DFT results

Crystal & Symmetry & Case & lab value & Functional & Remark & Result \\
\hline
orthorhombic Sc$_{2}$Ni$_{2}$Ge$_{3}$ & Cmcm, no. 63 & (001) biaxial strain, ε = -1% & - & PBEsol & - & density of electronic states g(E) within roughly 0.4 eV on either side of the Fermi level 0.454 states/eV per atom; strain energy 2.380 meV atom⁻¹; mean in-plane normal stress in the tension-positive convention -2.472 GPa \\
trigonal Pb$_{2}$Zn$_{2}$Se$_{3}$Te & P3m1, no. 156 & - & - & BEEF-vdW & - & orientationally averaged effective hole mass (harmonic average) 0.525 m_e \\
chalcopyrite magnesium germanium diarsenide & - & - & - & DD-PBE0 & - & theoretical E$_{g}$ 1.18 eV \\
Hf2ZrTiSi4 & Pm & -4.5% uniaxial strain along [100], other dimensions held & - & BLYP & - & density of electronic states g(E) within roughly 0.2 eV on either side of the Fermi level 0.243 states/eV per atom \\
monoclinic Cu$_{4}$Al$_{2}$InBS$_{8}$ & C2, no. 5 & (001) biaxial strain, ε = -0.5% & - & PBEsol & - & orientationally averaged effective hole mass (harmonic average) 0.749 m_e; strain energy 0.511 meV atom⁻¹; mean in-plane normal stress in the tension-positive convention -0.803 GPa \\
monoclinic AgZnCdTlS$_{4}$ & C2, no. 5 & - & - & mBJ & - & theoretical E$_{g}$ 1.37 eV \\
sillimanite (Al2SiO5) & Pnma & - & a = 7.488, b = 7.681 Å (sillimanite, single crystal, 298 K, Pbnm setting, single-crystal X-ray diffraction, on the paper's own axes), density 3.25 g/cm³ (fibrolite (sillimanite)) & r²SCAN & - & a-axis lattice constant 7.670 Å; lattice parameter b 5.768 Å; cell length c 7.497 Å; mass per unit volume 3.245 g/cm³; ⟨d$_{NN}$⟩ 1.677 Å \\
tetragonal Hg$_{3}$Sn$_{2}$Se$_{5}$ & I4/mmm, no. 139 & - & - & PET-OMat-S (machine-learned potential) & without LO-TO splitting & highest phonon wavenumber at q = 0 (without LO–TO splitting) 130 cm^-1 \\
wurtzite cadmium(II) selenide & P6$_{3}$mc, no. 186 & - & band gap 1.74 eV (α, 298 K) & TPSS & - & theoretical E$_{g}$ 0.77 eV \\
hexagonal Hf$_{6}$PtAl$_{2}$ & P$\bar{6}$2m, no. 189 & -0.8% [1$\bar{1}$00] uniaxial strain & unstrained Hf6PtAl2 (P-62m): a = 7.905, c = 3.344 Å (polycrystal, X-ray powder diffraction) & r²SCAN & - & a-axis lattice constant 7.861 Å; cell length c 3.340 Å; mass per unit volume 12.19 g/cm³; ⟨d$_{NN}$⟩ 2.818 Å; shortest Al nearest-neighbour distance 2.917 Å; d$_{max}$ from Al to its first coordination shell 2.941 Å \\
tetragonal TiMnRh$_{2}$ & P4/mmm, no. 123 & - & - & PET-OMat-S (machine-learned potential) & not the ground state & volume 14.4 Å³ per atom \\
tetragonal Ta$_{5}$WMn$_{4}$ & P4/mmm, no. 123 & at 6 GPa & - & r²SCAN & - & volume 14.4 Å³ per atom \\
rhombohedral Mg$_{2}$PdGaO$_{6}$ & R3, no. 146 & - & - & SCAN & - & density of electronic states g(E) within roughly 0.2 eV on either side of the Fermi level 0.600 states/eV per atom \\
FeRh4CuGa2 & P4/mmm & - & - & MGGAC & - & density of electronic states g(E) within roughly 0.2 eV on either side of the Fermi level 0.383 states/eV per atom; spin polarization near the Fermi level -28.06 %; largest single-site spin moment (m$_{max}$) 3.447 Bohr magnetons \\
orthorhombic Hf$_{3}$V$_{2}$In$_{3}$ & Immm, no. 71 & - & - & r²SCAN & - & mass per unit volume 10.50 g/cm³; ⟨d$_{NN}$⟩ 2.895 Å; a-axis lattice constant 4.131 Å; lattice parameter b 4.255 Å; cell length c 17.67 Å; average nearest-neighbor distance at the 12-coordinate V site 2.929 Å \\
TiSn$_{3}$Se$_{8}$ & - & sheet & - & r²SCAN & - & theoretical minimum direct energy gap 0.787 eV \\
trigonal CoNiV$_{2}$Sb$_{4}$ & P312, no. 149 & - & - & PBEsol & doubtful: it relaxed to a cell whose proportions differ from the given one's by over 8% & net magnetization 0.07 Bohr magnetons per atom \\
orthorhombic AgIrRh$_{4}$Ni$_{2}$Al$_{8}$ & Imm2, no. 44 & - & - & SOGGA & - & ΔE$_{f}$ -0.78 eV per atom \\
hexagonal FePdS$_{2}$ & P$\bar{6}$m2, no. 187 & at 16 GPa & - & HSE06 & - & theoretical E$_{g}$ 0.00 eV \\
chalcopyrite copper thiogallate & - & -3% [110] uniaxial strain & unstrained CuGaS2 (chalcopyrite, I-42d): band gap 2.38 eV (298 K) & WC & - & theoretical E$_{g}$ 0.78 eV \\
tetragonal RbKP$_{6}$ & P4/mcc, no. 124 & - & - & PET-MAD-S 1.6 (machine-learned potential) & - & volume 32.6 Å³ per atom \\
tetragonal Al$_{3}$MoRu$_{2}$ & P4/mmm, no. 123 & - & - & r²SCAN & - & density of electronic states g(E) within roughly 0.2 eV on either side of the Fermi level 0.500 states/eV per atom; G$_{VRH}$ 107.2 GPa; Young's modulus (Voigt–Reuss–Hill average) 273.7 GPa; elastic constant C$_{11}$ 347.0 GPa; elastic constant C$_{12}$ 138.7 GPa; elastic constant C$_{13}$ 144.6 GPa \\
tetragonal ScAuIn$_{5}$ & P4/mmm, no. 123 & -1% [001] uniaxial strain & - & r²SCAN & - & a-axis lattice constant 4.770 Å; cell length c 7.187 Å; mass per unit volume 8.287 g/cm³; ⟨d$_{NN}$⟩ 2.932 Å; shortest Au nearest-neighbour distance 2.851 Å; d$_{max}$ from Au to its first coordination shell 2.851 Å \\
orthorhombic MgCu$_{2}$SiSe$_{4}$ & Pmn2$_{1}$, no. 31 & +1% [010] uniaxial strain & MgCu2SiSe4 (Pmn21): a = 7.953, b = 6.797, c = 6.507 Å (293 K, diffraction, on the paper's own axes); unstrained MgCu2SiSe4 (orthorhombic, Pmn21): density 4.676 g/cm³ (single crystal, calculated from X-ray cell) & HSE06 & - & a-axis lattice constant 7.946 Å; lattice parameter b 6.899 Å; cell length c 6.524 Å; mass per unit volume 4.600 g/cm³; ⟨d$_{NN}$⟩ 2.358 Å; shortest Se nearest-neighbour distance 2.286 Å \\
rhombohedral Pb$_{3}$Nb$_{2}$O$_{8}$ & R$\bar{3}$m, no. 166 & - & - & LDA & - & orientationally averaged effective hole mass (harmonic average) 0.887 m_e \\
BaCu4Se3 & Cmcm & +1.5% biaxial strain in the (100) plane & - & r²SCAN & - & volume 20.4 Å³ per atom \\
monoclinic Mn$_{2}$SiGe & P2$_{1}$, no. 4 & (001) biaxial strain, ε = +0.8% & - & HSE06 & - & density of electronic states g(E) within roughly 0.2 eV on either side of the Fermi level 0.303 states/eV per atom; spin polarization near the Fermi level -15.94 %; largest single-site spin moment (m$_{max}$) 2.853 Bohr magnetons \\
rhombohedral La$_{3}$Au$_{3}$Bi$_{2}$AsH$_{3}$ & R3, no. 146 & - & - & PET-MAD-S 1.6 (machine-learned potential) & - & wavenumber of the lowest-lying optical phonon at the Brillouin zone centre (negative if imaginary) 37.27 cm^-1 \\
tetragonal Mg$_{2}$SnSiN$_{4}$ & I$\bar{4}$, no. 82 & - & - & PBEsol & - & wavenumber of the lowest-lying optical phonon at the Brillouin zone centre (negative if imaginary) 225.8 cm^-1; average electronic part of the relative permittivity 5.277; n$_{∞}$ (orientational average) 2.297; birefringence n$_{∥}$ − n$_{⊥}$ relative to the optic axis 0.091 \\
NbMo3Se6Te2 & P3m1 & - & - & HSE06+D3(BJ) & doubtful: the average over energy may be far from the value at the Fermi level itself, and can even change the other way & density of electronic states g(E) within roughly 0.4 eV on either side of the Fermi level 0.198 states/eV per atom \\
rhombohedral LaYAl$_{2}$O$_{6}$ & R32, no. 155 & - & - & r²SCAN & - & ΔE$_{f}$ -3.66 eV per atom \\
trigonal Li$_{9}$Mg$_{2}$CdO$_{3}$ & P$\bar{3}$m1, no. 164 & - & - & HSE06 & - & theoretical E$_{g}$ 0.00 eV \\